Task: estimate the HSE06 result for a 2D slab of BiSbSe3 (R3m) (1-layer slab).
Answer: computed band gap 1.21 eV

Q: What does PBE give for the (0 0 1) surface plane of copper diphosphide (CuP2) (P2_1/c) (film thickness 13.9 Å) (remark: doubtful: the gap is so narrow that the bands may be crossed or inverted)?
A: The computed band gap is 0.14 eV.
In the lab, bulk CuP2 (P21/c) shows a band gap of 1.55 eV (optical absorption edge at room temperature).

Task: estimate the PBE result for a (111) slab of nickel (Ni) (approx. thickness 12 Å, Cu instead of the outermost Ni).
Answer: computed band gap 0.00 eV

Q: What does HSE06 give for the (11-20) surface of Sn2SbBr (P-6m2) (6.4 Å film)?
A: The computed band gap is 0.00 eV.

Task: estimate the HSEsol result for InGaAl2O6 (Cm).
Answer: computed band gap 4.42 eV

Q: What does PBEsol give for the (100) surface of HfSiSe (P4/nmm) (7.1 Å film)?
A: The computed band gap is 0.20 eV.

Q: What does vdW-DF-C09 give for the Fe2Co2Ni (0 0 1) surface (C2/m) (film thickness 16.4 Å)?
A: The computed band gap is 0.00 eV.

Q: What does HSE06@PBE give for a 2D slab of Sn3S2Se4 (Cm) (N = 2 layers)?
A: The computed band gap is 1.35 eV.

Task: estimate the HSE06 result for a 2D slab of rhombohedral bismuth triiodide (1-layer slab) (remark: doubtful: the k-points may have missed a band edge, or a crossing of bands).
Answer: computed band gap 3.32 eV
Experiment gives BiI3 (6-layer polytype, R-3) a band gap of 2.8 eV (film, 1 layer, scanning tunnelling spectroscopy).

Task: estimate the PBE+D3 result for the (11-20) surface of Al2NP (P3m1) (5.2 Å film).
Answer: computed band gap 1.42 eV

Q: What does HSE06@PBE give for the ordered In0.5Al0.5N (11-20) surface (R3m) (film thickness 8.3 Å)?
A: The computed band gap is 1.73 eV.
Experiment gives In0.5Al0.5N (alloy, wurtzite, P63mc) an optical gap of 2.56 eV (film, sputtered on sapphire, degenerate n-type 10^20-10^21 cm-3, Burstein-Moss shifted).

Task: estimate the HSE06@PBE result for the (11-20) surface of Mg3P2 (P-3m1) (10.3 Å film).
Answer: computed band gap 1.51 eV
In experiments on bulk Mg3P2 (Ia-3), the band gap is 1.6 eV (approximate value).

Q: What does PBEsol give for the TiWO4 (1 0 0) surface (I-4m2) (film thickness 5.8 Å)?
A: The computed band gap is 0.00 eV.

Task: estimate the HSE06 result for the ordered Sb2S1.5Te1.5 (0 1 0) surface (C2/m) (film thickness 8.1 Å).
Answer: computed band gap 1.32 eV

Q: What does PBE+D3(BJ) give for Si3GeC2O4 (C2)?
A: The computed band gap is 2.37 eV.

Q: What does PBE give for a 2D slab of NbOSe (P6_3mc) (1-layer slab)?
A: The computed band gap is 0.00 eV.

Q: What does PBEsol give for the Cd2ZnS2Se (0 1 0) surface (Imm2) (film thickness 12.1 Å)?
A: The computed band gap is 1.42 eV.

Task: estimate the HSE06+D3(BJ) result for the YSc3InN5 (1 1 0) surface (I4mm) (film thickness 4.6 Å).
Answer: computed band gap 1.86 eV

Task: estimate the HSE06 result for a sheet of Ge2SiH (with Br for the outermost H).
Answer: computed band gap 1.42 eV

Task: estimate the PBEsol result for the 2H-silicon carbide (11-20) surface (H-terminated 7.7 Å slab).
Answer: computed band gap 2.89 eV
Experimentally, bulk SiC (2H, P63mc) has a band gap of 3.2 eV.

Task: estimate the HSEsol result for Ti3GeO8 (C2/m).
Answer: computed band gap 2.94 eV

Task: estimate the HSE06 result for a (11-20) slab of tantalum nitride (TaN) (film thickness ~9 Å).
Answer: computed band gap 0.00 eV

Q: What does AM05 give for cubic diamond (carbon)?
A: The computed band gap is 4.06 eV.
As measured, it has a band gap of 5.5 eV (diamond, 300 K).

Task: estimate the PBEsol result for the TiGa3 (1 1 1) surface (Pm-3m) (film thickness 6.8 Å).
Answer: computed band gap 0.00 eV
Experimentally, bulk TiGa3 (tetragonal, I4/mmm) has a band gap of 0 eV (a metal, no gap).

Task: estimate the HSEsol result for a 2D slab of LaOBiS2.
Answer: computed band gap 1.32 eV

Task: estimate the LDA result for Nb3S4 (P63/m).
Answer: computed band gap 0.00 eV
Measurements on Nb3S4 (P63/m) find a band gap of 0 eV (a metal, no gap).

Task: estimate the HSE06@PBE result for the zircon-type hafnium silicate (1 1 0) surface (film thickness 9.3 Å).
Answer: computed band gap 6.29 eV
In experiments on bulk HfSiO4 (amorphous), the band gap is 6.0 eV.

Task: estimate the HSE06 result for PbSi3GeC5 (R3m).
Answer: computed band gap 0.86 eV

Task: estimate the BLYP result for HfTaC2 (P4/mmm).
Answer: computed band gap 0.00 eV

Q: What does LDA give for the (11-20) surface plane of titanium monosulfide (TiS) (P-6m2) (film thickness 6.5 Å)?
A: The computed band gap is 0.00 eV.

Task: estimate the PBEsol result for the (0 1 0) surface plane of copper germanium selenide (Cu2GeSe3) (Cc) (film thickness 11.7 Å).
Answer: computed band gap 0.18 eV
When bulk Cu2GeSe3 (Cc) is measured, the band gap is 0.81 eV (300 K, optical absorption edge).

Q: What does HSE06@PBE give for a sheet of In2ClBr (Amm2) (3 layers)?
A: The computed band gap is 1.75 eV.